- rhombohedral Bi2Se3 (space group R-3m): vdW-DF-cx calculated direct band gap 0.13 eV [experimental value: band gap 0.27 eV (tetradymite, 298 K)]
- Hg3AsS4Cl (space group P6_3mc): r²SCAN0 calculated direct band gap 3.64 eV
- La4InSbS9 (space group P4_12_12): r²SCANh calculated direct band gap 3.27 eV [experimental value: optical gap 2.07 eV]
- Cs3Bi2I6Cl3 (space group P-3m1): HSEsol calculated direct band gap 2.64 eV [experimental value: optical gap 2.07 eV]
- ferroelectric SrBi2Nb2O9, geometry: r2SCAN: HSE06 calculated direct band gap 3.64 eV [experimental value: band gap 3.43 eV (orthorhombic)]
- InAs, geometry optimized at the r²SCAN+rVV10 level: r²SCAN0 calculated direct band gap 1.21 eV [experimental value: band gap 0.36 eV]
- Sr2SnS3F2 (space group Pnma): B3LYP calculated direct band gap 3.45 eV
- bixbyite-type Tm2S3, geometry: r2SCAN: DD-RSH-CAM (remark: 4f levels left out) calculated direct band gap 3.67 eV
- K3Nb2AsSe11 (space group Cc): r²SCAN+D3 calculated direct band gap 1.51 eV
- hübnerite (MnWO4), r2SCAN+U relaxed structure: G0W0 from r²SCAN calculated direct band gap 3.26 eV
- 2D layered perovskite Cs3Sb2I9, geometry optimized at the r²SCAN+rVV10 level: evGW0 calculated direct band gap 2.53 eV
- RbTiO(AsO4) (space group Pna21): PBE+D3 calculated direct band gap 3.16 eV